In4Ga2P3As3 (space group Cm, no. 8), -2.25% strain applied along the [001] axis | DFT-PBEsol | largest P–ligand distance in the first coordination shell 2.544 Å | average Poisson strain 0.591 %
SnGeSi2O8 (space group Amm2, no. 38) | SevenNet-0 (machine-learned potential) | volume 9.6 Å³ per atom
RuFeS4 (space group P2/m, no. 10), (010) biaxial strain, ε = +1.5% | DFT-PBEsol (remark: doubtful) | relative permittivity ε_r (electronic contribution, averaged over directions) 20.33 | n_avg (long-wavelength limit, mean over directions) 4.509
quartz (silicon dioxide) (space group P3221, no. 154) | hybrid DFT (HSE06) | calculated E_g (direct) 7.801 eV; vs experimental value: SiO2 (P42/mnm): optical gap = 8.75 eV (single crystal, 290 K, optical absorption threshold)
Li2ClBr (space group Amm2) | HSE06@PBE | calculated E_g (direct) 5.844 eV
CdSnO2 (space group P-6m2, no. 187) | rVV10 | volume 17.9 Å³ per atom
Au4In (space group P-6m2) | PBE+D4 | electronic density of states near the Fermi level (within about 0.2 eV) 0.281 states/eV per atom
Ge3S2Se (space group P-3m1, no. 164) | PET-MAD-S 1.6 (machine-learned potential) | incompressibility 57 GPa
NaLiNb2O6 (space group R3, no. 146), (0001) biaxial strain, ε = +1.2% | DFT-PBEsol | volume 11.5 Å³ per atom
hcp lanthanum metal, -1.2% strain applied along the [11-20] axis | BLYP | electronic density of states near the Fermi level (within about 0.2 eV) 2.255 states/eV per atom | average v_F 2.975 10⁵ m/s | strain energy E_s 0.505 meV atom⁻¹ | uniaxial stress (+ tensile, − compressive) -0.391 GPa
manganese selenophosphate (space group C2/m, no. 12), in the unit cell of MnPTe3 | rev-vdW-DF2 | net magnetization 0.00 μ_B/atom
MnZn4S5 (space group P3m1, no. 156), P3m1 site ordering, fraction of unlike pairs = 10% | DFT-PBE | heat of formation -0.75 eV/atom
HfTa3Si4 (space group Pmmn, no. 59) | DFT-PBE | electronic density of states near the Fermi level (within about 0.4 eV) 0.422 states/eV per atom
KCr3O8 (space group C2/m), +1% uniaxial strain along [001] | CHGNet 0.3.0 (machine-learned potential) | strain energy E_s 0.127 meV atom⁻¹ | uniaxial stress (+ tensile, − compressive) 0.284 GPa
Nb2TiTaO8 (space group Pmmm) | DFT-PBEsol | volume 11.4 Å³ per atom
CdAg2Sn (space group Fm-3m, no. 225) | PET-MAD-S 1.6 (machine-learned potential) (remark: doubtful: the cell is unstable against strain in DFT) | c11 48.51 GPa | c12 72.25 GPa | c44 10.22 GPa
VSn2S6, 2D sheet, biaxial in-plane strain ε = +2% | DFT (LDA) | net magnetization 0.08 μ_B/atom
manganese(II) selenide (space group P63/mmc, no. 194) | DFT-PBEsol (remark: not the ground state) | a-axis length 3.762 Å | unit cell dimension c 5.669 Å | density 6.400 g cm⁻³ | average nearest-neighbor distance ⟨d_NN⟩ 2.594 Å | d_min(Se–first shell) 2.594 Å | largest Se–ligand distance in the first coordination shell 2.594 Å; vs experimental value: a = 3.87, c = 6.3 Å (NiAs type, powder, 4.2 K, neutron diffraction); MnSe (Fm-3m): density = 5.55 g/cm³ (288 K)
Pb2MgS2Se (space group P3m1) | PET-OMAD-S (machine-learned potential) | volume 23.8 Å³ per atom
Ga4HfO8 (space group C2/m), on the lattice of Ga4GeO8 | DFT-PBE | calculated band gap 2.95 eV
Sn2GeSeTe2 (space group P3m1), -0.5% biaxial strain in the (0001) plane | DFT-PBEsol (remark: doubtful: the gap is so narrow that the bands may be inverted) | electron effective mass 0.10 m₀
Au6SnGe (space group Pmm2) | DFT (r2SCAN) | heat of formation 0.06 eV/atom
ordered Ge0.25Si0.75O2 (space group C2, no. 5), 9 GPa | DFT-PBEsol | calculated band gap 4.71 eV
indium pyrosilicate (space group C2/m, no. 12) | GW (G0W0@PBE) | calculated E_g (direct) 4.693 eV
Pb3ZrTi2O9 (space group Pmm2, no. 25) | DFT-PBE | calculated band gap 2.18 eV
Pb6SnSe7 (space group R-3, no. 148) | DFT-PBE | frequency of the lowest Γ-point optical mode (negative values denote imaginary frequencies) 15.67 cm-1
ordered Ge0.5Si2.5N4 (space group I-4, no. 82), +2.25% biaxial strain parallel to (100), zero out-of-plane strain | DFT-PBE | calculated E_g (direct) 3.241 eV
ReSeTe (space group P-6m2) | DFT (r2SCAN) | net magnetization 0.25 μ_B/atom
magnesium difluoride (space group P63/mmc, no. 194) | DFT-PBEsol | incompressibility 76 GPa; vs experimental value: MgF2 (P42/mnm): bulk modulus = 102 GPa (298 K)
Cs4Ge3S3 (space group Fmm2, no. 42) | DFT-PBEsol | volume 35.4 Å³ per atom
Au2AgSn (space group P-6m2, no. 187), (0001) biaxial strain, ε = -2% | LAK | electronic density of states near the Fermi level (within about 0.2 eV) 0.400 states/eV per atom
W3MoGeSi7 (space group I4mm, no. 107), (110) biaxial strain, ε = +1.5% | DFT-PBE | ε_⊥ (normal to the (110) plane) -0.744 %